When B6N5P in P-6m2 is calculated with GFN1-xTB (tight binding), the V/N is 10 Å³ per atom.
When tetragonal Cu1 Gd1 In1 O4 in I4mm is calculated with TPSS, the net magnetic moment μ is 1.0 μ_B/atom.
When FeVO4 in Cmmm is calculated with PBEsol+U, the net magnetic moment μ is 0.8 μ_B/atom.
When WNi2Cu in Fm-3m is calculated with GGA-PBEsol, the density ρ is 12.70 g/cm3, the nearest-neighbor distance averaged over all atoms is 2.493 Å, the cell length a is 5.757 Å and the mean W-site bond distance (CN = 8) is 2.493 Å.
When rhombohedral Na1 Ni6 O13 Ti2 in R-3 is calculated with r²SCAN, the maximum atom-resolved spin moment is 1.150 μ_B.
We ran r²SCAN on WC-type CrC and found that its DOS within ~0.2 eV of E_F is 0.289 states/eV per atom and its mean magnitude of the group velocity on the Fermi surface is 3.857 10⁵ m/s.
We ran GGA-PBEsol on tetragonal Ba2 O6 Sn1 Ti1 in P4mm and found that its theoretical VBM–CBM gap is 2.2 eV.
When monoclinic S5 Ta1 V1 in Pm is calculated with GGA-PBE, the density ρ is 3.442 g/cm3, the nearest-neighbor distance averaged over all atoms is 2.219 Å, the cell length a is 4.789 Å, the cell parameter along the b axis is 4.273 Å, the cell length c is 9.246 Å and the interaxial angle β in the conventional cell is 90.63 °.
When trigonal Bi2 Lu1 O6 Sc1 in P3m1 is calculated with HSEsol, the theoretical lowest direct band-gap energy E_dir is 2.626 eV.
When cubic Co3 N1 Tl1 in Pm-3m (FM ordering) is calculated with vdW-DF, the net magnetic moment μ is 0.6 μ_B/atom.
We ran PET-OMAD-S (machine-learned potential) on rock-salt SnTe and found that its Hill shear modulus is 21.71 GPa, its Young's modulus (Voigt–Reuss–Hill average) is 55.84 GPa, its c11 is 123.8 GPa, its c12 is 3.43 GPa, its c44 is 9.16 GPa and its ν_H is 0.286. Experimentally, it has a shear modulus of 20.8 GPa (isotropic average of measured elastic constants), a Young's modulus of 51.2 GPa (ultrasonic pulse echo), a C11 of 109.3 GPa (cubic, 293 K), a C12 of 7.5 GPa (298 K), a C44 of 9.7 GPa (rock salt, 293 K) and a Poisson's ratio of 0.267 (isotropic average of measured elastic constants).
We ran r²SCAN on Ag2I3 in R-3c (at 1.5 GPa) and found that its V/N is 31 Å³ per atom.
When monoclinic O8 Si1 Sn3 in P2 is calculated with MACE-MPA-0 (machine-learned potential), the bulk modulus K is 201 GPa.
When Hf3V2S2Se8 in P3m1 (+2.4% uniaxial strain along [1-100]) is calculated with PBE+D3(BJ), the DOS within ~0.4 eV of E_F is 0.403 states/eV per atom, the spin polarization near the Fermi level is 64.88 %, the maximum atom-resolved spin moment is 1.281 μ_B, the E_strain is 3.676 meV/atom and the uniaxial normal stress (compression negative) is 2.289 GPa.
When Ga3PAs2 in P3m1 is calculated with GGA-PBEsol, the V/N is 22 Å³ per atom.
When an atomically thin sheet of S2 V1 is calculated with HSE (remark: doubtful: the run may have ended in a false, metastable or unconverged electronic or spin state), the net magnetic moment μ is 0.3 μ_B/atom.
We ran PET-MAD-S 1.6 (machine-learned potential) on rhombohedral C2 Hf1 Zr1 in R-3m ((0001) biaxial strain, ε = -2%) and found that its E_strain is 15.17 meV/atom and its mean biaxial stress (tension positive) is -9.718 GPa.
We ran PET-OMat-S (machine-learned potential) on tetragonal Fe1 Ni6 Pt1 in P4/mmm and found that its Hill shear modulus is 89.24 GPa, its Young's modulus (Voigt–Reuss–Hill average) is 232.0 GPa, its c11 is 264.8 GPa, its c12 is 157.9 GPa, its c13 is 155.5 GPa and its c33 is 270.2 GPa.
When WMoSe2Te2 in P3m1 is calculated with RPBE, the hole eff. mass (directional harmonic avg.) is 1.148 m₀.
When rhombohedral Al1 Ga1 N1 P1 in R3m is calculated with r²SCAN+D4, the V/N is 15 Å³ per atom.
When sudburyite (PdSb) in P63/mmc is calculated with GGA-PBEsol, the DOS within ~0.2 eV of E_F is 0.453 states/eV per atom, the mean magnitude of the group velocity on the Fermi surface is 8.140 10⁵ m/s and the T_m is 1045 K. Experimentally, it has a melting point of 805 °C (thermal analysis).
When orthorhombic Nb1 O4 Ru1 in Cmmm is calculated with revPBE, the Fermi-level density of states is 0.654 states/eV per atom, the spin polarization near the Fermi level is -20.60 % and the maximum atom-resolved spin moment is 0.244 μ_B.
We ran DFT-LDA on MgCdSe2 in P3m1 (on the lattice of MgCdS2) and found that its theoretical VBM–CBM gap is 1.8 eV.
We ran MACE-MPA-0 (machine-learned potential) on tetragonal rutile SnO2 ((001) biaxial strain, ε = -0.8%) (remark: without LO-TO splitting) and found that its top zone-centre optical mode is 720 1/cm. In the lab, unstrained SnO2 (rutile, P42/mnm) shows a highest zone-centre phonon of 782 cm⁻¹ (single crystal, B2g).